[LDA] WC-type NbN, uniaxial strain ε = -3% along [11-20]: volume per atom = 10.2 A^3/atom; vs experimental value: unstrained NbN (P-6m2): volume = 10.44 Å³/atom (diffraction)
[PET-MAD-S 1.6 (machine-learned potential)] Al2NP (Pmn21, orthorhombic), (001) plane strained biaxially by +1%: volume per atom = 14.8 A^3/atom